## half-Heusler VNiAs
DFT-r2SCAN results
electronic density of states near the Fermi level (within about 0.2 eV): 0.718 states/eV per atom
avg. Fermi velocity v_F: 1.474 10⁵ m/s
spin polarization around the Fermi energy: 97.79 %
maximum local spin moment: 1.950 Bohr magnetons

## MoOs2Al (space group Fm-3m)
r2SCAN+rVV10 results
E_f: -0.17 eV/atom

## 21R-SiC (space group R3m)
PET-MAD-S 1.6 (machine-learned potential) results
average volume per atom: 10.3 Å³ per atom
experiment: SiC (P3m1): volume 10.34 Å³/atom (diffraction)

## LiScS2 (space group R-3m)
PBE+D3(BJ)-ATM results
remark: without LO-TO splitting
top zone-centre optical mode: 370 cm^-1

## Ga3PAs2 (space group Imm2)
SevenNet-0 (machine-learned potential) results
average volume per atom: 22.7 Å³ per atom

## Nd2CuS4 (space group I4/mmm)
DFT-PBEsol results
E_f: -1.46 eV/atom

## ZrVMn (space group Imma), in the ZrNbMn lattice
DFT-PBE results
remark: doubtful
electronic density of states near the Fermi level (within about 0.2 eV): 0.819 states/eV per atom
spin polarization around the Fermi energy: 15.69 %
maximum local spin moment: 1.921 Bohr magnetons

## PdBi (space group P6_3/mmc)
DFT (LDA) results
remark: doubtful
avg. Fermi velocity v_F: 8.520 10⁵ m/s

## InGaSe2 (space group P-6m2)
PBE+D3(BJ) results
bulk modulus B: 29 GPa

## MoVP2Br2 (space group P-6m2), in the MoVP2Cl2 lattice
r2SCAN+rVV10 results
electronic density of states near the Fermi level (within about 0.2 eV): 0.869 states/eV per atom

## Ga3Al5N8 (space group Cm), under biaxial strain of -0.5% in the (001) plane
HSE06@PBE results
computed lowest direct band-gap energy E_dir: 4.640 eV

## CuCrO2 (space group C2/m), uniaxial [001] strain of +1.6%
LDA+U results
net magnetic moment μ: 0.00 μB/atom

## TiSiO4 (space group Cmmm), under biaxial strain of +0.5% in the (010) plane
DFT (LDA) results
computed lowest direct band-gap energy E_dir: 0.905 eV

## KRb3Ni2O4 (space group Amm2), under biaxial strain of +2.4% in the (001) plane
WC results
maximum local spin moment: 1.185 Bohr magnetons

## InGaN2 (space group P-4m2), under +5.4% shear between [110] and [001]
GFN1-xTB (tight binding) results
remark: without LO-TO splitting
top zone-centre optical mode: 441 cm^-1

## InGaAs2 (space group P3m1)
DFT-r2SCAN results
computed lowest direct band-gap energy E_dir: 0.176 eV
experiment: Ga0.5In0.5As (alloy, F-43m): band gap 0.75 eV

## Si2As3PO14 (space group P1), -1% biaxial strain in the (001) plane
PET-OMAD-S (machine-learned potential) results
average volume per atom: 10.4 Å³ per atom

## Mn3Ir (space group P6_3/mmc), uniaxial [1-100] strain of +4.5%
WC results
electronic density of states near the Fermi level (within about 0.2 eV): 1.091 states/eV per atom

## HfN (space group F-43m)
PET-OMAD-S (machine-learned potential) results
E_f: -1.60 eV/atom
experiment: HfN (Fm-3m): formation enthalpy -368.84 kJ/mol (298 K)

## MnV2O6 (space group C2/m), at 4 GPa
DFT-PBE results
average volume per atom: 11.0 Å³ per atom

## PtAu (space group P4/mmm), under biaxial strain of +1% in the (110) plane
DFT-PBE results
lowest optical-branch frequency at the BZ center (negative for an imaginary mode): 81.40 cm^-1

## MnS2 (space group Pa-3)
DFT-PBEsol results
remark: doubtful: it includes the strain energy of another functional's geometry
E_f: -0.60 eV/atom
experiment: MnS2 (hauserite, Pa-3): formation enthalpy -223.8 kJ/mol (298.15 K)

## rock-salt KI
DFT-PBEsol results
computed band gap: 3.86 eV
experiment: band gap 6.17 eV

## MoSSe, 2D sheet
DFT (LDA) results
mean 2D Young's modulus: 126.6 N/m

## CrMn2Sn (space group Fm-3m)
DFT-PBE results
remark: doubtful
density: 8.475 g/cc
mean distance to the closest neighbouring atom: 2.614 Å
cell parameter a: 6.036 Å
mean distance d_avg of the 8 nearest atoms from the Cr site: 2.614 Å

## Na4NBr (space group P-6m2)
DFT-PBE results
remark: without LO-TO splitting
top zone-centre optical mode: 288 cm^-1

## MgZn2S2Se (space group P3m1), under biaxial strain of -1.5% in the (0001) plane
DFT-PBE results
cell parameter a: 3.920 Å
c-axis length: 9.837 Å
density: 3.782 g/cc
mean distance to the closest neighbouring atom: 2.390 Å
minimum first-shell coordination distance d_min of Mg: 2.423 Å
maximum first-shell bond length around magnesium: 2.470 Å

## AgCuAuSn (space group F-43m)
DFT-PBE results
remark: doubtful
electronic density of states near the Fermi level (within about 0.2 eV): 0.236 states/eV per atom

## MgZnO2 (space group Pmn2_1)
DFT-PBE results
cell parameter a: 3.301 Å
b lattice parameter: 5.674 Å
c-axis length: 5.244 Å
density: 4.115 g/cc
mean distance to the closest neighbouring atom: 1.990 Å

## Pb3Zn3SSe5 (space group P3m1)
RPBE results
electron effective mass: 1.15 m_0

## Sr2HfZrO6 (space group Amm2)
DFT-PBE results
remark: doubtful: it includes the strain energy of another functional's geometry
E_f: -3.33 eV/atom

## TaNbP2 (space group Pmm2)
DFT-PBEsol results
maximum first-shell bond length around phosphorus: 2.522 Å